Crystal, Symmetry, Case, Method, Remark, Ionization energy [eV], experimental value
Ti2Pt3Se10, C2/m, "sheet, 1 layer", LDA, -, 5.5, -
(010) WVO4 surface, "Pbcn, orthorhombic", 5.5 Å film, r2SCAN, not the ground state, 5.2, -
(001) CuZrF6 surface, "C2/m, monoclinic", 8.3 Å film, r2SCAN, -, 8.6, -
Tl2ReCl2Br4, C2/m, "(110) surface, 5.7 Å film", PBEsol+SOC, not the ground state, 5.6, -
(110) CsPdBr3 surface, "C2/c, monoclinic", 6.3 Å film, r2SCAN, -, 5.2, -
(010) ordered Ga0.5Al0.5N surface, "Pna21, orthorhombic", 6.3 Å film, TASK, -, 5.9, -
(110) Cu2HgGeS2Se2 surface, "Fmm2, orthorhombic", 5.6 Å film, PBEsol, -, 5.7, -
(010) Fe2Nb2O7 surface, "C2/m, monoclinic", 8.1 Å film, r2SCAN+rVV10, -, 4.9, -
CsNa2CuS2, I4/mmm, "(100) surface, 7.4 Å film", HSE12, "doubtful: the cells may differ in a second way, such as a distortion that only some of them made, so their differences needn't come from the stated change", 4.6, -
SrAgTaS4, P21/m, "(100) surface, 11.8 Å film", HISS+SOC, -, 6.8, -
(100) GaAs surface, "P42/mnm, tetragonal", 10.4 Å film, LDA, -, 5.1, "GaAs (F-43m): ionisation energy = 5.4 eV (single crystal, (100) face, 298 K, photoemission yield spectroscopy)"
(100) orthorhombic NaBF4 surface, -, 3.4 Å film, r2SCAN+D4, -, 9.7, -
ZrS3, "P21/m, monoclinic", "nanosheet, 2 layers", r2SCAN+D3(BJ)-ATM, -, 6.3, -
CaO4Cl2, Ccce, "sheet, 2 layers", rMS-RPBEl, -, 4.6, -
(110) YHOSe surface, "P21/m, monoclinic", 12.5 Å film, LDA, -, 4.1, -
Cs2Hg3Ge2S8, P-1, "(110) surface, 8.0 Å film", HSE06, -, 6.2, -
BiSbSTe2, "Cm, monoclinic", "nanosheet, 1 layer", HSE06@PBE, doubtful, 5.3, -
(010) SnBiSe3 surface, "P21/m, monoclinic", 4.0 Å film, MS1, -, 4.6, -
(010) Li2NbO3 surface, "C2/m, monoclinic", 13.2 Å film, r2SCAN, -, 3.9, -
(11-20) CsRhSe2 surface, "P-3m1, trigonal", 7.7 Å film, r2SCAN, -, 3.1, -
(010) YAlN2 surface, "Pna21, orthorhombic", 10.5 Å film, HSE06, -, 4.5, -
(11-20) ordered Cd0.75Hg0.25Te surface, "P3m1, trigonal", 4.6 Å film, HSE06, -, 5.9, -
(100) CdSe surface, "P42/mnm, tetragonal", 11.1 Å film, HSE06, -, 6.3, CdSe (P63mc): ionisation energy = 6.6 eV (photoemission threshold)
InGa4P4Sb, Imm2, "(100) surface, 6.0 Å film", r2SCAN, -, 5.4, -
(101) scheelite-type LiBiF4 surface, -, 9.6 Å film, HSE06, -, 7.8, -
(11-20) Pb3CdS2Se2 surface, "R-3m, rhombohedral", 6.2 Å film, HISS+SOC, -, 5.5, -
(010) CdHg4SSe4 surface, "Imm2, orthorhombic", 8.6 Å film, HSE12s, -, 6.0, -
rhombohedral Bi2Te3, -, "nanosheet, 3 layers", r2SCAN+D3(BJ), -, 5.2, Bi2Te3 (R-3m): ionisation energy = 5.3 eV (photoemission threshold)
(110) rutile MgF2 surface, "P42/mnm, tetragonal", 9.8 Å film, PBEsol, -, 8.8, -
MgNiO3, R-3, "(0001) surface, 9.0 Å film", LDA, -, 7.9, -
(010) CsK2Cl3 surface, "Immm, orthorhombic", 13.1 Å film, HSE06, -, 6.9, -
(010) ZnTiO3 surface, "Cmc21, orthorhombic", 20.5 Å film, r2SCAN+rVV10, -, 6.5, -